Computed values

V5MoGeSi in Pmm2, no. 25 | r2SCAN meta-GGA | formation energy from the elements: -0.4 eV per atom
ZrSn2O6 in Pca21 | DD-RSH-CAM with spin-orbit coupling | theoretical bandgap energy: 4.8 eV
V11RuSi4 in I-42m, no. 121, spin-orbit: if heavy | anisotropic Eliashberg theory in r2SCAN | r2SCAN superconducting critical temperature from the anisotropic Eliashberg equations with any spin–orbit coupling (SOC) correction applied: 14.6 K
MgSnAsP in I2_12_12_1, no. 24 | Boltzmann equation in r2SCAN+rVV10 | fraction of the phonon thermal conductivity carried by interband tunneling at room temperature (r2SCAN BTE): 0.64 % | ratio of maximum to minimum directional lattice thermal conductivity at room temperature from the Boltzmann transport equation with the r2SCAN functional: 1.08 | lattice thermal conductivity along the least conductive direction at room temperature (BTE, r2SCAN): 12.23 W/m·K | average phonon linewidth-to-frequency ratio at room temperature from the Boltzmann transport equation with r2SCAN: 0.84 % | BTE-calculated mean phonon thermal conductivity κph at room temperature using the r²SCAN functional: 12.75 W/m·K | r²SCAN+rVV10 κl,avg at room temperature and grain size d = 20 nm: 2.4 W/m·K
ordered In0.875Ga0.125Se in R3m, no. 160 | the study of doping limits (r2SCAN+rVV10, against HSE06's band edges) | p-type doping limit above the VBM: -0.43 eV
Ni3Sb in I4/mmm, no. 139 | r2SCAN meta-GGA | formation energy from the elements: -0.1 eV per atom [measured: Ni3Sb (δ, Pmmn): formation enthalpy -75.3 kJ/mol]
MgSb2Te2Se2 in R-3m, no. 166, temperature: 300, bands: hse06, carriers: electrons, doping: 19 | AMSET without the carriers' screening of phonons (r2SCAN's bands fitted to HSE06's, with spin-orbit coupling) | AMSET-predicted Seebeck coefficient α at room temperature for 10¹⁹ cm⁻³ electron doping: -97 μV K⁻¹ | peak n-type thermoelectric power factor S²σ at room temperature from AMSET: 3.1 μW/(cm K²) | AMSET-calculated best-axis power factor (PF) at room temperature, maximized over electron concentration: 18.0 μW/(cm K²) | ratio of the maximum n-type power factor along the best axis to the worst-axis power factor at the same carrier concentration (AMSET, 300 K): 1.1 | maximum figure of merit zT under electron doping at room temperature using an assumed lattice thermal conductivity: 0.08
CuAl3As2Te2 in P-4m2, no. 115, temperature: 300 | Boltzmann equation in r2SCAN | directionally averaged lattice contribution to the thermal conductivity at room temperature (DFT, r2SCAN): 14.3 W/m·K | lattice thermal conductivity along the least conductive direction at room temperature (BTE, r2SCAN): 8.24 W/m·K | ratio of maximum to minimum directional lattice thermal conductivity at room temperature from the Boltzmann transport equation with the r2SCAN functional: 2.09 | average phonon linewidth-to-frequency ratio at room temperature from the Boltzmann transport equation with r2SCAN: 0.59 % | fraction of the phonon thermal conductivity carried by interband tunneling at room temperature (r2SCAN BTE): 0.39 %
Li2MgSiTe4 in I-4 | r2SCAN meta-GGA | modulus of rigidity: 12 GPa | Young modulus: 30 GPa
MgZn2As2 in P-3m1, no. 164 | TASK | theoretical Eg^dir − Eg (TASK): 0.45 eV
BaTiTa3Nb4O14 in Pmc2_1, no. 26 | r2SCAN meta-GGA | formation energy from the elements: -2.9 eV per atom
CoAuO2 in R-3m, temperature: 300 | Boltzmann equation in r2SCAN+U | average lattice thermal conductivity at room temperature (r2SCAN+U): 72.8 W/m·K | lattice thermal conductivity along the least conductive direction at room temperature (BTE, r2SCAN+U): 46.49 W/m·K | ratio of maximum to minimum directional lattice thermal conductivity at room temperature from the Boltzmann transport equation with r2SCAN+U: 1.85 | mean fractional linewidth ⟨Γ/ω⟩ at room temperature from the r2SCAN+U phonon Boltzmann equation: 0.45 % | coherence fraction κC/κL at room temperature (r2SCAN+U, BTE): 0.12 %
Mg4Cu3ZnGe4 in P-43m, no. 215 | r2SCAN+rVV10 | mean atomic volume: 17 Å³ per atom
Ti3Nb2C3N2 in R3m, no. 160 | r2SCAN meta-GGA | formation energy from the elements: -1.2 eV per atom
Na2AlNbO5 in Ima2, no. 46, (010) slab | r2SCAN meta-GGA | γ_surf: 1.2 J/m2
K6ThB48 in Pm-3m | r2SCAN meta-GGA | formation energy from the elements: -0.1 eV per atom
ScGeTe3 in P2_1/m, no. 11 | Eliashberg theory (on r2SCAN's linear response, with PBEsol's spin-orbit correction) | γ (r2SCAN, with SOC correction if any): 6.61 mJ/(mol K²) | r2SCAN superconducting critical temperature from the anisotropic Eliashberg equations with any spin–orbit coupling (SOC) correction applied: 0.9 K | electron-phonon coupling constant λ: 0.55 | isotropic Migdal–Eliashberg critical temperature: 0.9 K | r2SCAN London penetration depth λL in the clean limit, including any SOC correction: 130 nm | coherence length ξ of the defect-free superconductor from r2SCAN, with any correction for spin-orbit interaction: 349 nm
CaCeP2 in I4_1/amd, no. 141 | the Hubbard-I limit (on PBEsol, with multiplets scaled to measurement) | valency of the f-element ion within the Hubbard-I approximation: 3 | valence-band-to-f charge-transfer energy in the Hubbard-I approximation: 5.1 eV
BaRh3Ge2 in P6/mmm, no. 191 | r2SCAN meta-GGA | modulus of rigidity: 71 GPa | Young modulus: 182 GPa
RaPbF6 in R-3 | r2SCAN meta-GGA | incompressibility: 39 GPa
In2TeSe2 in I4_1md, no. 109 | r2SCAN+rVV10 | mean atomic volume: 34 Å³ per atom
BiIrTe6 in R-3, no. 148, (10-11) slab | r2SCAN meta-GGA | electron work function: 4.3 eV
Os4Te3Se2S3 in R3 | HSE06 hybrid DFT | theoretical smallest valence-to-conduction band separation at the same k-point: 0.90 eV
MnCu3 in P4/mmm, no. 123, (102) slab | r2SCAN meta-GGA | γ_surf: 1.6 J/m2